Simulation summary

| Compound | Space group | System | Method | Result | measured |
|---|---|---|---|---|---|
| CuPt-ordered In$_{0.5}$Al$_{0.5}$P | - | 3 GPa | RS-DDH | theoretical band gap E$_g$ 1.92 eV | In0.5Al0.5P (alloy, F-43m): smallest direct gap 2.69 eV (film, 5 K) |
| rhombohedral AlBGa$_2$P$_4$ | R3m, rhombohedral | - | PET-OMat-S (machine-learned potential) | cell volume per atom 18.5 Å³/atom | - |
| Na2Ca2PAs | P4mm | - | LDA | E$_f$ -0.75 eV atom⁻¹ | - |
| tetragonal GaTi$_2$Zn | P4/mmm, tetragonal | - | PBEsol | near-Fermi-level density of states (DOS, window half-width ≈ 0.2 eV) 0.897 states/eV per atom; ⟨v$_F$⟩ 2.908 10⁵ m/s; arithmetic mean of the Voigt and Reuss shear moduli 59.00 GPa; Young's modulus E in the Hill approximation 153.3 GPa; elastic constant C$_{11}$ 184.8 GPa; elastic constant C$_{12}$ 80.61 GPa | - |